Computed values

- Zn2SiO4 phase II, at p = 2.5 GPa: rigid-ion Morse (force field) mean atomic volume 11.1 Å³ per atom [experiment: Zn2SiO4 (R-3) at ambient pressure: volume 12.52 Å³/atom (diffraction)]
- CdSiN2 (I-42d): HSE mean atomic volume 11.8 Å³ per atom
- C4H10O (P1), at 6 GPa: rVV10 (remark: without LO-TO splitting) maximum zone-center phonon frequency (no LO-TO splitting) 3133 1/cm
- Ti2AsPSe8 (C2/m), (001)-plane biaxial strain: -3.6%, cell clamped out of plane: r²SCAN+D3(BJ) average nearest-neighbor distance 2.491 Å, minimum first-shell distance around Se 2.453 Å, longest Se–neighbour distance in the first coordination sphere 2.611 Å
- Pt5Zn3 (Pbam): r²SCAN+SOC electronic density of states near the Fermi level (within about 0.4 eV) 0.508 states/eV per atom
- Ba4TiSn2RuO12 (R-3m): r²SCAN directionally averaged hole effective mass (harmonic mean) 3.294 m₀, highest spin magnetic moment among all atomic sites 1.473 Bohr magnetons
- TaRu2Al5 (I4/mmm): AM05 electronic density of states near the Fermi level (within about 0.2 eV) 0.625 states/eV per atom
- Ca2Ag2STeF2 (P4mm): rev-vdW-DF2 E_f -2.04 eV atom⁻¹
- Nb2GeSe2 (R-3m), -3.6% uniaxial strain along [1-100], other dimensions held: rev-vdW-DF2 calculated electronic band gap 0.00 eV
- FeIr4AgGa2 (P4/mmm): MACE-MPA-0 (machine-learned potential) (remark: doubtful: it relaxed to a cell whose proportions differ from the given one's by over 8%; without LO-TO splitting) maximum zone-center phonon frequency (no LO-TO splitting) 216 1/cm
- Ca2CoPO6 (Fm-3m): GGA-PBEsol crystal density 4.498 g cm⁻³, average nearest-neighbor distance 1.906 Å, lattice parameter a 7.324 Å, mean bond length between the Ca site and its 12 nearest neighbours 2.593 Å
- Sc3Ir2Ag3 (P-62m): r²SCAN mean atomic volume 18.4 Å³ per atom